compound & symmetry & case & functional & remark & result & measured \\
\hline
CdHgZn2S4 & P3m1 & at 8 GPa & DFT-PBE & without LO-TO splitting & highest optical phonon frequency at Γ 371 cm-1 & - \\
FeNi$_{3}$ & R$\bar{3}$m, No. 166 & (11$\bar{2}$0)-plane biaxial strain: +1% & PET-OMat-S (machine-learned potential) & - & energy relative to the unstrained structure 2.399 meV atom⁻¹; avg. in-plane stress (+ = tension) 3.435 GPa & - \\
hexagonal SZn & - & wurtzite starting geometry & PET-OMAD-S (machine-learned potential) & - & atomic volume 19.2 Å3/atom & volume = 19.81 Å³/atom (diffraction) \\
Ca2VTeO6 & C2/m & - & DFT-PBE & - & density of states within about 0.2 eV of the Fermi energy 0.449 states/eV per atom; degree of spin polarisation around E$_{F}$ 100 %; largest single-site spin moment (m$_{max}$) 1.001 Bohr magnetons & - \\
Br$_{3}$CaHg & R3c, No. 161 & - & PET-MAD-S 1.6 (machine-learned potential) & - & frequency of the lowest Γ-point optical mode (negative values denote imaginary frequencies) -86.94 cm-1 & - \\
IrO$_{4}$Ti & I$\bar{4}$m2, No. 119 & +2% uniaxial deformation along [110], cell otherwise fixed & DFT-PBE & - & average nearest-neighbor distance 1.997 Å; minimum first-shell distance around Ir 2.000 Å; longest center-to-vertex distance in the Ir coordination polyhedron 2.051 Å & - \\
Ge$_{4}$SSe$_{2}$Te & Pm, No. 6 & (001)-plane biaxial strain: +2.25%, cell clamped out of plane & hybrid DFT (HSE06) & - & calculated minimum direct energy gap 1.270 eV & - \\
AlBN$_{6}$Sc$_{4}$ & P3m1, No. 156 & keeping the Ga$_{4}$AlBN$_{6}$ lattice & DFT-PBEsol & - & calculated minimum direct energy gap 2.223 eV & - \\